[PBE] CuPt-ordered InGaAs2 (space group R3m), +1% biaxial strain in the (0001) plane: lowest optical phonon frequency at Γ (imaginary shown as negative) = 49.19 cm⁻¹
[LDA] TlGa2As3 (space group I-4m2): lowest optical phonon frequency at Γ (imaginary shown as negative) = 39.09 cm⁻¹
[r2SCAN+D4] alpha-Si3N4 (space group P31c): lowest optical phonon frequency at Γ (imaginary shown as negative) = 202.4 cm⁻¹, average ε∞ = 4.009; vs experimental value: Si3N4 (P63/m): electronic permittivity = 4
[PET-OMat-S (machine-learned potential)] In6GaNAs6 (space group R3m): lowest optical phonon frequency at Γ (imaginary shown as negative) = -99.41 cm⁻¹
[LDA] Si2N2O (space group Cmc21), +1% biaxial strain in the (001) plane: lowest optical phonon frequency at Γ (imaginary shown as negative) = 177.0 cm⁻¹
[PBEsol] CaGeS2 (space group R-3m): lowest optical phonon frequency at Γ (imaginary shown as negative) = 71.97 cm⁻¹
[PET-OMat-S (machine-learned potential)] Ca2HfVO6 (space group P4/mmm): lowest optical phonon frequency at Γ (imaginary shown as negative) = -155.5 cm⁻¹
[PET-OMat-S (machine-learned potential)] TaWRu2 (space group Pmmm): lowest optical phonon frequency at Γ (imaginary shown as negative) = 62.80 cm⁻¹
[PBEsol] tetragonal HfO2, +2% [001] uniaxial strain: lowest optical phonon frequency at Γ (imaginary shown as negative) = 79.16 cm⁻¹
[PBE] Ba2ZrTiO6 (space group Fm-3m): lowest optical phonon frequency at Γ (imaginary shown as negative) = 71.27 cm⁻¹, average ε∞ = 5.655, directionally averaged long-wavelength refractive index = 2.378, double refraction (ne − no) = 0.000
[PET-OMAD-S+D3(BJ) (machine-learned potential)] BaPbSn2O6 (space group Amm2), +1% biaxial strain in the (001) plane: lowest optical phonon frequency at Γ (imaginary shown as negative) = -44.82 cm⁻¹
[PBE] ordered SnS0.5Se0.5 (space group P4/mmm), -0.8% [100] uniaxial strain: lowest optical phonon frequency at Γ (imaginary shown as negative) = -96.34 cm⁻¹
[MACE-MPA-0+D3(BJ) (machine-learned potential)] Sr2ZrHfO6 (space group Amm2): lowest optical phonon frequency at Γ (imaginary shown as negative) = 19.17 cm⁻¹
[PET-OMat-S (machine-learned potential)] Co4GaGe3 (space group Pmc21): lowest optical phonon frequency at Γ (imaginary shown as negative) = 60.92 cm⁻¹
[PET-OMat-S+D3(BJ) (machine-learned potential)] ordered Cd0.2Hg0.8Te (space group I-4m2): lowest optical phonon frequency at Γ (imaginary shown as negative) = 20.87 cm⁻¹
[SevenNet-0+D3(BJ) (machine-learned potential)] anatase TiO2 (space group I41/amd): lowest optical phonon frequency at Γ (imaginary shown as negative) = 95.18 cm⁻¹